First-principles data

When Cu3Zn(OH)6Cl2 (space group P-3m1) is calculated with r2SCAN+rVV10 (remark: the magnetic order is undecided), the maximum on-site magnetic moment is 0.70 μ_B, the magnetic polarization J is 0.18 T and the E(lowest non-FM order) − E(FM) is 0.0 meV per magnetic atom.

When orthorhombic Sr2Nb2O7 (space group No. 36) is calculated with r2SCAN, the E_form is -3.20 eV atom⁻¹.

When rhombohedral AgBiS2 (space group No. 166) is calculated with HSE06, the calculated minimum direct band gap is 1.84 eV.

When ReO2 (space group Pa-3) is calculated with PBE, the maximum on-site magnetic moment is 0.98 μ_B, the magnetic polarization J is 0.00 T, the magnitude of the spin polarization at the Fermi level is 0.0 % and the E(lowest non-FM order) − E(FM) is -53 meV per magnetic atom.

We ran r2SCAN+rVV10 on tetragonal CrThN2H (space group No. 136) and found that its density is 9.31 g cm⁻³, its ΔE vs. competing phases is 118 meV per atom, its E_coh is 5.56 eV atom⁻¹ and its D(E_F) is 0.25 per eV per atom.

When CsCl-type RbBr is calculated with r2SCAN0, the calculated E_gap is 6.41 eV. Measurements on RbBr (rocksalt, Fm-3m) find a band gap of 7.4 eV.

We ran r2SCAN on orthorhombic Cs2AlH2(BH4) (space group No. 63) (gap: HSE06, wavelength: 589, thickness: 500) and found that its calculated Kane energy E_P of the lowest direct interband transition is 3.33 eV.

When NiMn12Cl20F6 (space group P-3) is calculated with r2SCAN+U+rVV10, the maximum on-site magnetic moment is 4.24 μ_B, the magnetic polarization J is 0.82 T and the E(lowest non-FM order) − E(FM) is -10 meV per magnetic atom.

We ran r2SCAN+D4 on Hg3Te2I2 (space group I213) and found that its mean atomic volume is 36.3 Å^3/atom. As measured, Hg3Te2I2 (C2/c) has a volume of 34.77 Å³/atom (diffraction).

We ran r2SCAN on monoclinic CuMn2F6 (space group No. 14) and found that its E(lowest non-FM order) − E(FM) is -2 meV per magnetic atom.

When orthorhombic CoF3 (space group No. 74) is calculated with r2SCAN+U fit to orders, Monte Carlo, the Néel temperature from energy mapping is 420 K. In experiments on CoF3 (rhombohedral), the Néel temperature is 460 K (G-type).

We ran r2SCAN on hexagonal Zr5Os3O (space group No. 193) and found that its density is 11.26 g cm⁻³, its E_coh is 7.14 eV atom⁻¹ and its D(E_F) is 0.898 per eV per atom.

We ran HSE06 on Li2LuYO4 (space group P-1) and found that its E_form is -2.99 eV atom⁻¹.

We ran r2SCAN+rVV10 on orthorhombic LiVO3 (space group No. 62) and found that its magnetic moment per atom is 0.00 μ_B/atom.

We ran r2SCAN on LaZn3P3 (space group P63/mmc) and found that its mean atomic volume is 20.5 Å^3/atom.

When trigonal CsFe(SO4)2 (space group No. 147) is calculated with r2SCAN+U, the E_form is -1.80 eV atom⁻¹.

When tetragonal La2GeI2 (space group No. 115) is calculated with r2SCAN+rVV10, the density is 5.76 g cm⁻³, the ΔE vs. competing phases is 348 meV per atom, the E_coh is 4.23 eV atom⁻¹ and the D(E_F) is 0.44 per eV per atom.

We ran r2SCAN+rVV10 on NaAl(CO3)(OH)2 (space group Imma) and found that its calculated E_gap is 5.80 eV.

When trigonal CsRbZrF6 (space group No. 156) is calculated with r2SCAN, the density is 4.22 g cm⁻³ and the E_coh is 5.06 eV atom⁻¹.

When hexagonal ZrNbBe2B2 (space group No. 194) is calculated with r2SCAN, the density is 5.71 g cm⁻³, the E_coh is 6.03 eV atom⁻¹ and the D(E_F) is 0.25 per eV per atom.

When Na3PO4 (space group I-42d) is calculated with r2SCAN, the magnetic moment per atom is 0.00 μ_B/atom.

We ran r2SCAN on monoclinic CeMg8Zn (space group No. 12) (remark: the magnetic order is undecided) and found that its magnetic moment per atom is 0.10 μ_B/atom.

We ran r2SCAN on orthorhombic La2Rh3B2 (space group No. 63) (no spin) and found that its E_form is -0.65 eV atom⁻¹.

We ran PBE on Zr3Bi (space group Pm-3m) and found that its density is 8.67 g cm⁻³, its ΔE vs. competing phases is 55 meV per atom, its E_coh is 5.48 eV atom⁻¹ and its D(E_F) is 1.60 per eV per atom.